DFT results

DFT (r2SCAN) run on RaNbO3 (211) (space group Pm-3m, No. 221) finished: surface energy σ = 1.3 J/m²
DFT (r2SCAN) run on Pd2AuIn (space group P4/mmm), (111) surface, slab: large finished: r²SCAN adsorption energy of H = -0.44 eV, r²SCAN adsorption energy of S = -0.83 eV, r2SCAN adsorption energy of H relative to that of S = 0.39 eV
DD-RSH-CAM with spin-orbit coupling run on AlAsO4 (space group Cmmm, No. 65) finished: theoretical smallest vertical gap relative to the band gap E_g, both from DD-RSH-CAM = 0.00 eV
RPBE run on C15b LuMgNi4 (111) finished: H adsorption energy (RPBE) = -0.72 eV, N adsorption energy (RPBE) = -0.63 eV, RPBE adsorption energy difference E_ads(H) − E_ads(N) = -0.09 eV
DFT (r2SCAN) run on Na2B5C2N3 (space group C2221, No. 20) finished: ΔH_f = -0.8 eV per atom
DFT (r2SCAN) run on La2AlRhO6 (010) (space group P21/c, No. 14) finished: surface energy σ = 1.6 J/m²
DFT (r2SCAN) run on Li3In4N4 (space group R3m, No. 160) finished: calculated density = 5.90 g cm⁻³, formation energy with respect to competing phases = 37 meV per atom, atomization energy per atom = 3.32 eV per atom
G0W0@r²SCAN run on CsBI4 (space group F-43m, No. 216) finished: theoretical G0W0 band gap = 4.57 eV
DFT-PBEsol run on purple plague (AuAl2) finished: bulk modulus K = 116 GPa
DFT (r2SCAN) run on Ni3Ga2Si (space group P-3m1, No. 164) finished: mean atomic volume = 12 Å^3/atom
DFT (r2SCAN) run on La2PS (space group R-3m, No. 166) finished: total magnetic moment per atom = 0.0 μ_B/atom
HSEsol run on Mg24HgZn7O32 (space group P-42m, No. 111) finished: mean atomic volume = 9 Å^3/atom
r²SCAN+U run on CuNbO3 (space group C2/m, No. 12) finished: theoretical minimum direct band gap = 1.70 eV; vs experiment: smallest direct gap = 2.09 eV (powder, diffuse reflectance)
DFT-PBEsol run on CaZr2N3 (space group I4/mmm, No. 139) finished: shear modulus = 155 GPa, E-modulus = 376 GPa
DFT (r2SCAN) run on Sc4Ir3Sn (space group P4/mmm, No. 123) finished: mean atomic volume = 18 Å^3/atom
DFT (r2SCAN) run on NaHf2Al7Si (space group P4/nmm, No. 129) finished: bulk modulus K = 73 GPa
DFT (r2SCAN) run on Nd3Ni2In2Sn5 (space group Cmmm) finished: bulk modulus K = 76 GPa
DFT (r2SCAN) run on CoPdSn2Te2 (space group P21/c) finished: theoretical band gap = 0.0 eV
DFT-PBEsol run on Ba2Nb2O5N (space group P4/mmm, No. 123) finished: surface energy γ of the lowest-energy face in its most stable termination = 0.64 J/m², electron work function for the energetically most favorable surface orientation and termination = 1.23 eV
hybrid DFT (HSE06) run on Cd2TeS (space group R3m, No. 160) finished: theoretical minimum direct band gap = 0.88 eV, theoretical E_gap with SO coupling = 0.59 eV
DFT (r2SCAN) run on Mg2IrGa (space group P63/mmc, No. 194) finished: calculated density = 7.42 g cm⁻³, formation energy with respect to competing phases = -39 meV per atom, atomization energy per atom = 3.85 eV per atom, D(E_F) = 0.52 per eV per atom
RPBE run on SrLaPTe (001) (space group P4/nmm, No. 129) (remark: relaxed again to a volume 10% larger than its try's) finished: H adsorption energy (RPBE) = 1.79 eV
DFT (r2SCAN) run on Sc2Fe3Co (space group P4332, No. 212) finished: total magnetic moment per atom = 1.1 μ_B/atom
LAK run on Be11Al2Si11P24 (space group P1, No. 1) finished: ΔH_f = -0.5 eV per atom
DFT (r2SCAN) run on Ru2Si3 (space group P-3m1, No. 164) finished: mean atomic volume = 14 Å^3/atom; vs experiment: Ru2Si3 (P-4c2): volume = 13.47 Å³/atom (diffraction)
DFT (r2SCAN) run on Pb2Pr2O7 (space group Fd-3m, No. 227), neutral O vacancy defect, O-rich finished: energy of formation = 2.5 eV
G0W0@r²SCAN (with r²SCAN's spin-orbit coupling added) run on BaNb2O3(PO4)2 (space group R-3m) finished: theoretical lowest direct energy gap at the G0W0 level including spin–orbit interaction = 4.18 eV, theoretical E_g,dir − E_g (G0W0+SOC) = 0.00 eV
hybrid DFT (HSE06) run on CaMgSn2N4 (space group R-3m, No. 166) finished: theoretical band gap = 3.0 eV
DFT (r2SCAN) run on Na3ScF6 (space group P21/c, No. 14) finished: mean atomic volume = 13 Å^3/atom; vs experiment: volume = 13.20 Å³/atom (diffraction)
r²SCAN+rVV10 run on CoRh2S4 (13-1) (space group C2/m, No. 12), spin-unpolarized finished: E_vac − E_F = 5.2 eV
hybrid DFT (HSE06) run on Sr2Ca7N6 (space group Cm) finished: theoretical band gap = 2.2 eV
DFT (r2SCAN) run on MoOsC (space group P63mc, No. 186) finished: mean atomic volume = 12 Å^3/atom